Computed values

Task: estimate the DFT (PBEsol) result for a (1 0 0) slab of tetragonal AuCuAl4 (space group #97) (film 12.3 angstroms in thickness).
Answer: density of states within about 0.2 eV of the Fermi level 0.376 states/eV per atom

Q: What does PET-OMat-S (machine-learned potential) give for Va_Cd⁰ in wurtzite CdS (space group #186) (36-atom supercell, S-rich conditions)?
A: The formation energy is 2.4 eV.

Task: estimate the PET-MAD-S 1.6 (machine-learned potential) result for rhombohedral CuInSe2 (space group #160).
Answer: volume 24 Å³ per atom
As measured, CuInSe2 (I-42d) has a volume of 24.26 Å³/atom (diffraction).

Task: estimate the MACE-MPA-0 (machine-learned potential) result for Sc2Al3In3O12 (space group R3).
Answer: bulk modulus 173 GPa